Simulation summary

monoclinic Nb2 O16 Sb1 Ta1 Y4 (C2)
functional: r2SCAN meta-GGA
remark: doubtful: it includes the strain energy of another functional's geometry
energy of mixing from Y2TaNbO8 and Y2SbNbO8 in the C2 structure: -0.861 meV/atom

monoclinic ordered AlAs0.6Sb0.4 (Cm)
functional: PET-MAD-S 1.6 (machine-learned potential)
volume: 25.4 Å³ per atom

trigonal molybdenum sulfide selenide (MoSeS) (P-3m1)
functional: HSE06@PBE
computed band gap: 1.04 eV
measured: MoSeS (Janus 1H monolayer, P3m1): optical gap = 1.75 eV (monolayer, 77 K, photoluminescence)

Ti4C3N (Pm-3m)
functional: PET-OMAD-S (machine-learned potential)
volume: 9.7 Å³ per atom

trigonal Cu1 Pt1 Sn2(10-10) slab (P-3m1), 7.0 Å film
functional: DFT-LDA
computed band gap: 0.00 eV

tetragonal K1 Li2 P1 S4(100) slab (I-42m), 16.3 Å film
functional: PET-OMat-S (machine-learned potential)
surface energy: 0.24 J/m²

orthorhombic B1 C2 N1 (P222_1), neutral C vacancy (V_C) (next to 2 C and 2 N), under -0.8% of biaxial strain in the (010) plane, 64-atom cell, from the pure elements
functional: DFT (PBEsol)
formation energy: 4.83 eV

hexagonal lanthanum chloride(0001) slab (P6_3/m), 8.7 Å film
functional: HSE06@PBE
ionization energy: 8.07 eV

monoclinic ordered WS1.5Se0.5 (Cm), two-dimensional structure, 1 layer
functional: HSE06@PBE
computed smallest direct gap: 2.367 eV

rhombohedral Pb4 Se4 Sn1 Te1(11-20) slab (R3m), 4.3 Å film
functional: DFT (PBEsol)
surface energy: 0.27 J/m²

rhombohedral ordered Na0.5Li0.5Ta0.5Nb0.5O3 (R3), Pb dopant on a Na site (Pb_Na), 1 in 4
functional: DFT (PBE)
remark: doubtful
substitution energy: 3.14 eV

As2 Mn1 Nb1, (10-10)-oriented film, about 9 Å thick
functional: DFT (PBE)
magnetic moment: 0.88 μB per atom

fcc cobalt(111) slab, 14.2 Å film
functional: EAM (force field)
surface energy: 1.95 J/m²
measured: Co (Fm-3m): mean surface energy = 1.95 J/m² (solid-vapour, near melting point)

Sb2SeSI2 (Pmc21)
functional: PET-MAD-S 1.6+D3(BJ) (machine-learned potential)
volume: 31.0 Å³ per atom

orthorhombic Mg1 Sn1 (Pmmn)
functional: DFT-LDA
density of states within about 0.2 eV of the Fermi level: 0.467 states/eV per atom

NiCoAl (F-43m), (110) surface, 3.9 Å film
functional: DFT (PBE)
surface energy: 1.40 J/m²

thortveitite (scandium disilicate) (C2/m)
functional: revTPSS
remark: doubtful: it includes the strain energy of another functional's geometry
formation energy: -3.20 eV per atom

rock-salt sodium hydride(001) slab, 21.5 Å film
functional: PET-MAD-S 1.6+D3(BJ) (machine-learned potential)
surface energy: 0.41 J/m²

monoclinic ordered Zr0.5Ti0.5O2(100) slab (C2/m), 12.1 Å film
functional: revPBE
electron affinity: 4.25 eV

monoclinic ordered GeS0.75Se1.25(100) slab (C2), 5.1 Å film
functional: PBE0@PBE
computed band gap: 2.99 eV

AlB2-type HfB2 (P6/mmm), neutral B vacancy, 24-atom cell
functional: r2SCAN meta-GGA
density of states within about 0.4 eV of the Fermi level: 0.224 states/eV per atom

trigonal As1 In3 P1 Sb1(11-20) slab (P3m1), 4.3 Å film
functional: DFT (PBEsol)
surface energy: 0.42 J/m²

trigonal C1 Ge1 Si2 (P3m1), neutral interstitial Cu (Cu_i), 32-atom cell
functional: DFT (PBEsol)
largest shift of a host atom: 0.673 Å

MnS (I-4m2), neutral N interstitial, 32-atom cell, Mn-rich
functional: DFT (PBE)
formation energy: 1.11 eV